First-principles data

crystal; symmetry; case; theory; atomic volume [Å3/atom]; measured
intermetallic Pd3In; #221; -; GGA-PBEsol; 16; -
barium aluminate (BaAl2O4); #182; +2.4% uniaxial strain along [0001]; HSE06 hybrid DFT; 15; unstrained BaAl2O4 (P6322): volume 14.82 Å³/atom (diffraction)
Ge7 N16 Si1; #148; -; PET-OMat-S (machine-learned potential); 9; -
InAsO4; C2221; -; DFT-LDA; 14; -
mercury telluride (HgTe); #164; -; HSE06+D3(BJ); 32; HgTe (F-43m): volume 33.50 Å³/atom (diffraction)
calcium cadmium selenide (CaCd5Se6); #12; -; r2SCAN meta-GGA; 24; -
Ge2 Mg1 O5 Sn2; #8; -; GGA-PBEsol; 16; -
AgScInAl; Pmmm; -; SCAN+rVV10; 19; -
GaAlSe2; I4/mcm; +1% biaxial strain in the (001) plane; HSE06 hybrid DFT; 24; -
tungsten tantalum telluride (WTaTe4); #35; -; rev-vdW-DF2; 26; -
calcium zirconium lead oxide (CaZrPb2O6); #99; -; GGA-PBEsol; 15; -
In1 S2 Sb3 Te4; #6; -1% biaxial strain in the (001) plane; HSE06+D3; 30; -